Simulation summary

NaAuH2O2 (#6) | PBEsol | lattice constant a 3.131 Å | lattice constant b 3.588 Å | lattice constant c 5.874 Å | density 6.534 g/cm³ | mean distance to the nearest neighbour 1.445 Å | β of the conventional cell 102.0 °
W3O5Se4 (Amm2), at 0.5 GPa | rev-vdW-DF2 | lattice constant a 3.747 Å | lattice constant b 7.567 Å | lattice constant c 18.64 Å | density 5.955 g/cm³ | mean distance to the nearest neighbour 2.029 Å | shortest distance from W to its first shell of neighbours 1.742 Å
Pt4S3Se4Te (#6), ε_biax = +1% in the (001) plane | rev-vdW-DF2 | lattice constant a 7.415 Å | lattice constant b 3.717 Å | lattice constant c 9.464 Å | density 8.405 g/cm³ | mean distance to the nearest neighbour 2.389 Å | shortest distance from Te to its first shell of neighbours 2.598 Å
CoNiAl3 (R3m), -3% biaxial strain in the (0001) plane | PBEsol | lattice constant a 2.645 Å | lattice constant c 31.93 Å | density 5.112 g/cm³ | mean distance to the nearest neighbour 2.491 Å | shortest distance from Co to its first shell of neighbours 2.455 Å | longest distance from Co to its first shell of neighbours 2.645 Å
Ni3AgCu2Bi2 (Pmm2), -0.8% uniaxial strain along [010] | PBE | lattice constant a 4.244 Å | lattice constant b 5.909 Å | lattice constant c 5.190 Å | density 10.58 g/cm³ | mean distance to the nearest neighbour 2.628 Å | shortest distance from Cu to its first shell of neighbours 2.523 Å
AlCu (#221), under 2 GPa pressure | PBE | lattice constant a 2.976 Å | density 5.705 g/cm³ | mean distance to the nearest neighbour 2.577 Å | shortest distance from Al to its first shell of neighbours 2.577 Å | longest distance from Al to its first shell of neighbours 2.577 Å [experiment: AlCu (η, C2/m) at ambient pressure: density 5.31 g/cm³]
NbP (#109), under 4 GPa pressure | PBEsol | lattice constant a 3.302 Å | lattice constant c 11.19 Å | density 6.745 g/cm³ | mean distance to the nearest neighbour 2.502 Å | shortest distance from P to its first shell of neighbours 2.502 Å | longest distance from P to its first shell of neighbours 2.508 Å [experiment: NbP (NbP type, room-temperature phase, I41md) at ambient pressure: a = 3.325, c = 11.38 Å; NbP (tetragonal, I41md) at ambient pressure: density 6.54 g/cm³ (theoretical density)]
W3MoS6Se2 (Imm2), -2% biaxial strain in the (010) plane | PBE+D3(BJ) | lattice constant a 3.121 Å | lattice constant b 24.84 Å | lattice constant c 5.398 Å | density 7.919 g/cm³ | mean distance to the nearest neighbour 2.414 Å | shortest distance from S to its first shell of neighbours 2.388 Å
In5GaAs6 (#8), ε_biax = +1.2% in the (001) plane | r2SCAN | lattice constant a 22.28 Å | lattice constant b 4.322 Å | lattice constant c 7.361 Å | density 5.404 g/cm³ | mean distance to the nearest neighbour 2.592 Å | shortest distance from In to its first shell of neighbours 2.624 Å
HfO2 (P42/nmc), -3% biaxial strain in the (110) plane | PBE | lattice constant a 3.557 Å | lattice constant c 5.072 Å | density 10.90 g/cm³ | mean distance to the nearest neighbour 2.063 Å | shortest distance from Hf to its first shell of neighbours 2.063 Å | longest distance from Hf to its first shell of neighbours 2.063 Å [experiment: unstrained HfO2 (phase not stated): density 10.2 g/cm³]
Fe3Co3Ga2C (#99), ε_biax = +1% in the (001) plane | PBE | lattice constant a 3.809 Å | lattice constant c 7.036 Å | density 8.065 g/cm³ | mean distance to the nearest neighbour 2.180 Å | shortest distance from Co to its first shell of neighbours 1.887 Å | longest distance from Co to its first shell of neighbours 1.905 Å
MgCd3Te4 (#156), +1% [11-20] uniaxial strain | PBE | lattice constant a 4.643 Å | lattice constant c 15.16 Å | density 5.078 g/cm³ | mean distance to the nearest neighbour 2.842 Å | shortest distance from Cd to its first shell of neighbours 2.851 Å | longest distance from Cd to its first shell of neighbours 2.862 Å
Co7PtPd6 (P4/mmm), at 8 GPa | PBEsol | lattice constant a 2.605 Å | lattice constant c 25.35 Å | density 12.03 g/cm³ | mean distance to the nearest neighbour 2.581 Å | shortest distance from Co to its first shell of neighbours 2.577 Å | longest distance from Co to its first shell of neighbours 2.605 Å
Ir2Ni2SiGe3 (#6), under 12 GPa pressure | PBEsol | lattice constant a 5.392 Å | lattice constant b 3.321 Å | lattice constant c 5.885 Å | density 11.78 g/cm³ | mean distance to the nearest neighbour 2.337 Å | shortest distance from Ge to its first shell of neighbours 2.326 Å
AgAuO (#123), under 2.5 GPa pressure | PBEsol | lattice constant a 3.247 Å | lattice constant c 4.323 Å | density 11.69 g/cm³ | mean distance to the nearest neighbour 2.206 Å | mean distance from the Au site to its 4 nearest neighbours 2.296 Å
YSc2N3 (#164) | PBE | lattice constant a 3.291 Å | lattice constant c 8.052 Å | density 4.857 g/cm³ | mean distance to the nearest neighbour 2.311 Å | shortest distance from Y to its first shell of neighbours 2.388 Å | longest distance from Y to its first shell of neighbours 2.388 Å
Hf2Co2Ga (#127) | PBE | lattice constant a 6.900 Å | lattice constant c 3.296 Å
MgHfHg6 (#187), -0.75% [0001] uniaxial strain | r2SCAN | lattice constant a 6.449 Å | lattice constant c 4.772 Å | density 13.59 g/cm³ | mean distance to the nearest neighbour 2.998 Å | shortest distance from Hg to its first shell of neighbours 2.996 Å | longest distance from Hg to its first shell of neighbours 3.311 Å
EuPrCuS3 (#62) | PBE+U | lattice constant a 11.17 Å | lattice constant b 4.099 Å | lattice constant c 11.55 Å [experiment: a = 11.082, b = 4.071, c = 11.446 Å (powder X-ray diffraction, on the paper's own axes)]
Mo4S5Se3 (#156) | PBE+D3(BJ) | lattice constant a 3.195 Å | lattice constant c 24.66 Å | density 5.948 g/cm³ | mean distance to the nearest neighbour 2.443 Å | shortest distance from Mo to its first shell of neighbours 2.401 Å | longest distance from Mo to its first shell of neighbours 2.519 Å
SnSiGe2 (#115), +3.6% [001] uniaxial strain | PBE | lattice constant a 4.131 Å | lattice constant c 12.27 Å | density 4.634 g/cm³ | mean distance to the nearest neighbour 2.548 Å | shortest distance from Sn to its first shell of neighbours 2.656 Å | longest distance from Sn to its first shell of neighbours 2.669 Å
Lu3Ni2Sn2 (Pbcm) | PBE | lattice constant a 5.686 Å | lattice constant b 8.031 Å | lattice constant c 12.88 Å
LiPdGaF6 (#163), ε_biax = +1% in the (0001) plane | r2SCAN | lattice constant a 5.116 Å | lattice constant c 9.055 Å | density 4.806 g/cm³ | mean distance to the nearest neighbour 1.946 Å | shortest distance from Li to its first shell of neighbours 2.001 Å | longest distance from Li to its first shell of neighbours 2.001 Å [experiment: unstrained LiPdGaF6 (P-31c): a = 5.057, c = 9.237 Å (single crystal, single-crystal four-circle diffractometry)]
MnCoPdNi (#25), ε_biax = +1.5% in the (001) plane | PBEsol | lattice constant a 2.675 Å | lattice constant b 3.611 Å | lattice constant c 5.149 Å | density 9.316 g/cm³ | mean distance to the nearest neighbour 2.456 Å | shortest distance from Mn to its first shell of neighbours 2.407 Å